Calculated properties

| Crystal | Symmetry | Method | Remark | Magnetization M [Bohr magnetons per atom] | experimental value |
|---|---|---|---|---|---|
| barium digermanide (BaGe2) | P63/mmc | r²SCAN | - | 0.00 | - |
| RbMoO3 | Pm-3m | r²SCAN | - | 0.03 | - |
| RbLiCd3S4 | P3m1 | r²SCAN | - | 0.00 | - |
| CaLa2ZrO6 | P21/c | r²SCANh | - | 0.00 | - |
| V2Se | P4/nmm | r²SCAN | the magnetic order is undecided | 0.00 | - |
| MgHfFe4 | F-43m | r²SCAN | - | 1.36 | - |
| Be3Al2C3 | P63/mmc | r²SCAN | - | 0.00 | - |
| BaMn4SiSb2 | P4/mmm | r²SCAN | - | 0.00 | - |
| Te4Se5 | P3m1 | r²SCAN+rVV10 | - | 0.00 | - |
| Ga2P3H3 | Cc | r²SCAN | - | 0.00 | - |
| CaMnF5 | C2/c | r²SCAN+U+rVV10 | - | 0.00 | - |
| YCuAl2 | Cm | r²SCAN | - | 0.00 | - |
| CoV2O6 | C2/m | GGA-PBE | - | 0.33 | saturation moment per atom 0.5 μB (powder, in a saturating field, 2 K, SQUID-VSM) |
| lithium ferrite (LiFe5O8) | F-43m | r²SCAN | - | 1.07 | Li0.5Fe2.5O4 (alloy, P4332): saturation moment per atom 0.371 μB |
| Cr3Hf2Ta2O12 | C2/m | GGA-PBE | - | 0.00 | - |
| RbKCN2 | P-3m1 | r²SCAN | - | 0.00 | - |